First-principles data

Compound  Symmetry  System  Method  Remark  Result  experiment
tetragonal Rb2AuBr  P4/mmm, no. 123  -  WC  -  atomic volume 33.5 Å^3/atom  -
chalcostibite copper antimony disulfide  -  uniaxial strain ∥ [100]: +1.5%  DFT (r2SCAN)  -  lattice constant a 6.174 angstrom; unit-cell parameter b 3.783 angstrom; length of lattice vector c 14.51 angstrom; D_calc 4.890 g/cc; average nearest-neighbor distance ⟨dNN⟩ 2.333 angstrom; shortest Cu–neighbor distance in the first coordination shell 2.289 angstrom  CuSbS2 (Pnma): a = 6.018, b = 3.796, c = 14.495 Å (diffraction, on the paper's own axes); unstrained CuSbS2 (chalcostibite, Pnma): density 4.95 g/cm³ (natural mineral)
rhombohedral Sr4MgSe5  R-3m, no. 166  -  PET-OMAD-S (machine-learned potential)  -  c44 34.09 GPa; Poisson's ratio from the Hill-averaged bulk and shear moduli 0.262; polycrystalline longitudinal sound velocity 4.192 km/s; S-wave velocity of the polycrystalline material 2.379 km/s; Debye temperature (elastic) 260.4 K  -
orthorhombic PdCuS2  Pmna, no. 53  keeping the PtCuS2 lattice  DFT (r2SCAN)  -  total EPC strength λ 0.219; 300 K electron mean free path 9.163 nm  -
orthorhombic TaV2W3  Amm2, no. 38  keeping the TaNb2W3 lattice  DFT (r2SCAN)  -  average nearest-neighbor distance ⟨dNN⟩ 2.764 angstrom; average distance from the V site to its 14 nearest neighbors 2.983 angstrom  -
orthorhombic YRhIn2  Cmcm, no. 63  -  CHGNet 0.3.0 (machine-learned potential)  -  lowest optical-branch frequency at the BZ center (negative for an imaginary mode) 40.44 cm^-1  -
tetragonal SrLiO2  P4/mmm, no. 123  -  PBEsol+D3(BJ)  -  atomic volume 12.8 Å^3/atom  -
CdZn4Te5  P3m1  -  DFT (r2SCAN)  -  lowest optical-branch frequency at the BZ center (negative for an imaginary mode) 15.58 cm^-1; mean clamped-ion dielectric constant 7.636; long-wavelength index of refraction (isotropic average) 2.763  -
trigonal MgHg2Cd3S3Te3  P31m, no. 157  -  SevenNet-l3i5 (machine-learned potential)  -  incompressibility 40 GPa  -
Bi4S3O4  Amm2  -  DFT (LDA)  doubtful  harmonic average of the effective mass of holes over crystal directions 0.575 m₀  -
trigonal Pt3Pd2Cu  P-3m1, no. 164  -  DFT (r2SCAN)  -  DOS within ~0.2 eV of EF 1.468 states/eV per atom; direction-averaged Drude plasma frequency 6.675 eV; in-plane Drude plasma frequency 7.343 eV; Drude plasma energy ħω_p along the c axis 5.081 eV; (ρλ)_avg over directions 5.568 10⁻¹⁶ Ω m²; in-plane ρλ product 4.706 10⁻¹⁶ Ω m²  -
orthorhombic GaAl2N3  Cmc21, no. 36  -  DFT-PBEsol  without LO-TO splitting  ω_max(Γ) 718 cm^-1  -
orthorhombic Cs2AgCuTe2  Amm2, no. 38  -  hybrid DFT (HSE06)  -  calculated energy gap 1.31 eV  -
monoclinic KZrPO5  C2/c, no. 15  -  hybrid DFT (HSE06)  -  calculated Eg^dir 5.634 eV  -
cubic Y3SiC  Pm-3m, no. 221  -  DFT (r2SCAN)  -  DOS within ~0.2 eV of EF 0.419 states/eV per atom; modulus of rigidity (Hill average) 69.23 GPa; aggregate Young's modulus Y (VRH) 165.2 GPa; c11 206.7 GPa; c12 31.23 GPa; c44 59.04 GPa  -
tetragonal HfZrPd2Cu2Al2  P-4m2, no. 115  -  DFT (r2SCAN)  -  atomic volume 15.7 Å^3/atom  -